Formula & Space group & Case & Theory & Remark & Result & experiment \\
\hline
Ti2HfN3 & Immm & (001)-oriented surface & r2SCAN meta-GGA & - & surface energy 1.54 J m⁻² & - \\
LiUO3Br & Imma & - & HSE06 hybrid DFT & - & computed minimum direct band gap 3.00 eV & - \\
AlRe5WV3 & P4mm & (110)-oriented surface & r2SCAN meta-GGA & - & surface energy 3.24 J m⁻² & - \\
copper gallium selenide & P2/m & - & rev-vdW-DF2 & - & total magnetic moment per atom 0.00 Bohr magnetons per atom & - \\
ThAcO2N & P-3m1 & (0001)-oriented surface & r²SCAN+rVV10 & - & surface energy 0.92 J m⁻² & - \\
DyTlS2 & R-3m & - & HSE06 hybrid DFT & 4f levels left out & computed band gap 2.07 eV & - \\
PdY2BaO5 & P4/mbm & - & GW (G0W0 from r²SCAN) & - & computed band gap 4.13 eV & - \\
lithium niobite & R3m & neutral Nb monovacancy (V_Nb) & r2SCAN meta-GGA & - & change in net magnetic moment per vacancy 1 μ_B & - \\
radium carbonate & Pbcm & - & r²SCAN+rVV10 & - & volumetric mass density 5.84 g/cm³; decomposition energy ΔE_d (compound minus competing phases) 23 meV atom⁻¹; energy of cohesion 5.96 eV atom⁻¹ & - \\
Al5Ni2Fe3 & R-3m & (11-20)-oriented surface, slab: large & RPBE & - & energy of hydrogen adsorption with the revised Perdew–Burke–Ernzerhof (RPBE) functional -0.60 eV; energy of nitrogen adsorption with the revised Perdew–Burke–Ernzerhof (RPBE) functional -1.21 eV; ΔE_H* − ΔE_N* (RPBE) 0.61 eV & - \\
Al4Pb3O9 & Cmm2 & - & a calculation of effective masses (r²SCAN on HSE06's structure, without spin-orbit coupling) & - & abs(E_c↑ − E_c↓) 0.00 eV; vertical energy gap from the conduction band edge to the next band up 0.53 eV; smallest separation ΔE_min to the next band for near-edge hole states 0.11 eV; lowest hole effective mass in any crystal direction 1.46 m₀; hole effective mass in the heaviest direction 4.87 m₀; magnitude of the exchange splitting of the valence band edge 0.00 eV & - \\
Al3GaO6 & Cm & - & HSE06 hybrid DFT & - & computed minimum direct band gap 5.86 eV; computed electronic band gap E_g with SOC included 5.69 eV & Al3GaO6 (alloy, R-3c): band gap 7.88 eV (film, XPS energy-loss onset) \\
LaCo3Ga4 & P4/mmm & (102) surface & r2SCAN meta-GGA & - & surface energy 1.35 J m⁻² & - \\
In23GdAs8Se24 & Cm & - & r²SCAN+rVV10 & - & computed band gap 0.42 eV & - \\
Cr3C2 & Pnma & - & r2SCAN meta-GGA & - & total magnetic moment per atom 0.00 Bohr magnetons per atom & - \\
Nb4Sc4Ba7KO24 & P-43m & - & DFT (PBEsol) & - & shear modulus G 93 GPa; modulus of elasticity in tension 232 GPa & - \\
Y7RbTe20 & Cm & - & r²SCAN+rVV10 & - & cell volume per atom 31.5 Å³/atom & - \\
LaAgSb2 & P4/nmm & - & r²SCAN+rVV10 & - & total magnetic moment per atom 0.00 Bohr magnetons per atom & - \\
HfSe2S & P21/m & (10-2)-oriented surface & r²SCAN+rVV10 & - & surface energy 0.29 J m⁻² & - \\
Ba2InAlO5 & I4/mmm & ion: O, by: vacancy, directions: 1 & HSE06 (on a learned potential's structures, which DFT didn't relax again where its forces were small, with any size correction from that potential's own relaxations, and in HSE06's lattice) & - & V_O hopping barrier E_mig for the easiest percolating pathway at the HSE06 level 2.23 eV & - \\
LiTaTeO6 & P42nm & - & r2SCAN meta-GGA & - & shear modulus G 82 GPa; modulus of elasticity in tension 207 GPa & - \\
MoBa3O6 & P1 & - & HSE06 hybrid DFT & - & computed minimum direct band gap 3.60 eV & - \\
IrZrAs & P63mc & - & r2SCAN meta-GGA & - & bulk modulus B_0 165 GPa & - \\
Ta3Ga7Al2 & C2/m & - & r2SCAN meta-GGA & - & formation energy per atom -0.26 eV atom⁻¹ & - \\